Task: estimate the r2SCAN+rVV10 result for Mg2HoS3 (space group P-3m1).
Answer: atomic volume 18.5 Å³/atom

Q: What does r2SCAN+rVV10 give for TlGeTe2 (space group Pbam)?
A: The atomic volume is 34.5 Å³/atom.

Q: What does r2SCAN+rVV10 give for 4H-SnSe2?
A: The atomic volume is 26.3 Å³/atom.
Measurements on SnSe2 (P-3m1) find a volume of 25.74 Å³/atom (diffraction).

Task: estimate the HSE06 result for HfOS (space group P4/nmm).
Answer: atomic volume 13.4 Å³/atom

Task: estimate the r2SCAN+rVV10 result for Sn5P12S5 (space group P2_1).
Answer: atomic volume 22.5 Å³/atom

Task: estimate the HSE06 result for Ag3Ir5S9 (space group C2/m).
Answer: atomic volume 18.8 Å³/atom

Q: What does r2SCAN+D4 give for Ag2Li4PoTe2 (space group P-3m1)?
A: The atomic volume is 24.3 Å³/atom.

Q: What does r2SCAN give for Hf7C5Cl4 (space group P3m1)?
A: The atomic volume is 16.2 Å³/atom.

Q: What does r2SCAN give for LiNa2C16Te (space group R-3m)?
A: The atomic volume is 12.7 Å³/atom.

Task: estimate the vdW-DF-cx result for Ga4Se3 (space group Pnnm).
Answer: atomic volume 22.2 Å³/atom

Q: What does r2SCAN give for AlZr8N7 (space group P63/mmc)?
A: The atomic volume is 13.1 Å³/atom.

Q: What does HSEsol give for Rh2SiAsPTe (space group P21)?
A: The atomic volume is 17.1 Å³/atom.